Relaxed structures from a DFT study of InGaZnO4 (R3m) with Sc on 6.25% of the Ga sites (7.7×10²⁰ cm⁻³); crystal with Ga and Zn in separate layers, periodic array of neutral dopants, at the undoped r2SCAN lattice

They can include metastable forms, forms that only their symmetry keeps from distorting, and reference structures, such as a clean host or a free molecule. Many lattices were held, and may come from another functional.

A doped cell (15 Ga, 16 In, 64 O, 1 Sc and 16 Zn atoms), relaxed in r2SCAN on the undoped crystal's lattice:
112
Lattice="-6.6213 3.8228 8.5883 6.6213 3.8228 8.5883 0 7.6456 -8.5883" pbc="T T T"
O 0.08 7.692 -6.087
O 0.002 3.826 -4.104
O 1.654 6.687 -4.104
O -3.307 9.557 -4.104
O -0.003 9.557 -4.104
O 3.312 9.558 -4.112
O -1.655 6.69 -4.021
In 0.005 7.648 -3.002
O 0.015 5.725 -1.961
O -1.655 8.619 -1.961
O 1.664 8.606 -1.979
Zn 0.004 5.732 0.002
Zn -1.655 8.605 0.002
Zn 1.658 8.603 -0.011
O 4.966 10.513 0.422
O 0.004 1.92 0.548
O 3.305 7.638 0.548
O -4.956 10.512 0.548
O 1.646 10.512 0.548
O -1.655 4.775 0.554
O 1.659 4.776 0.554
O -3.314 7.647 0.554
O 0.003 7.647 0.554
O -1.655 10.517 0.554
Ga 0.021 1.937 2.526
O -1.655 2.864 2.507
O 1.667 2.878 2.513
Ga -1.655 4.778 2.524
Ga 1.652 4.78 2.523
O -3.309 5.735 2.501
O -0.001 5.735 2.501
O 3.307 5.719 2.513
Ga -3.311 7.646 2.524
Ga 0.001 7.646 2.524
Ga 3.299 7.615 2.526
O 4.966 8.508 2.502
O -4.969 8.603 2.507
O -1.655 8.6 2.501
O 1.658 8.603 2.507
Ga -4.934 10.518 2.526
Ga -1.655 10.509 2.523
Ga 1.623 10.518 2.526
Sc 4.966 10.513 2.501
O -3.295 11.473 2.513
O -0.015 11.473 2.513
O 3.23 11.515 2.502
O -4.956 4.784 4.474
O -1.655 4.78 4.475
O 1.646 4.784 4.474
O 4.966 4.777 4.476
O -3.31 7.645 4.475
O -0.001 7.645 4.475
O 3.309 7.649 4.484
O -1.655 10.502 4.474
O 1.657 10.51 4.484
O -0.002 13.381 4.476
In 1.652 2.869 5.539
In -3.309 5.735 5.548
In -0.002 5.735 5.548
In 3.308 5.736 5.539
In -1.655 8.599 5.548
In -3.311 11.465 5.539
In 0 11.465 5.539
In -1.655 2.869 5.551
In -4.964 8.6 5.551
In 1.654 8.6 5.551
In 4.966 8.596 5.586
In 3.306 11.471 5.586
O -3.311 3.827 6.605
O 0 3.827 6.605
O 3.298 3.83 6.587
O -4.962 6.688 6.605
O -1.655 6.69 6.608
O 1.652 6.688 6.605
O 4.966 6.68 6.609
O 3.295 9.548 6.627
O -3.307 9.555 6.605
O -0.003 9.555 6.605
O -1.655 12.41 6.587
O 1.647 12.429 6.609
Zn -6.597 3.837 8.551
Zn -3.305 3.826 8.57
Zn -0.005 3.826 8.57
Zn 3.287 3.837 8.551
Zn -4.961 6.693 8.57
Zn -1.655 6.69 8.576
Zn 1.65 6.693 8.57
Zn 4.966 6.687 8.577
Zn -3.311 9.551 8.57
Zn 0 9.551 8.57
Zn 3.307 9.555 8.591
Zn -1.655 12.397 8.551
Zn 1.653 12.425 8.577
O -3.311 5.734 9.142
O 0 5.734 9.142
O 3.307 5.743 9.136
O -1.655 8.601 9.142
O 1.651 8.599 9.142
O 0.006 11.46 9.136
Ga -3.306 5.737 11.113
Ga -0.004 5.737 11.113
Ga 3.29 5.759 11.114
O -1.655 6.69 11.094
O 1.644 6.701 11.101
Ga -1.655 8.596 11.113
Ga 1.658 8.603 11.112
O 0.004 9.541 11.101
Ga 0.011 11.438 11.114
In -1.655 6.69 14.147
In 1.658 6.692 14.127
In 0.003 9.559 14.127
O 0.012 7.653 15.176
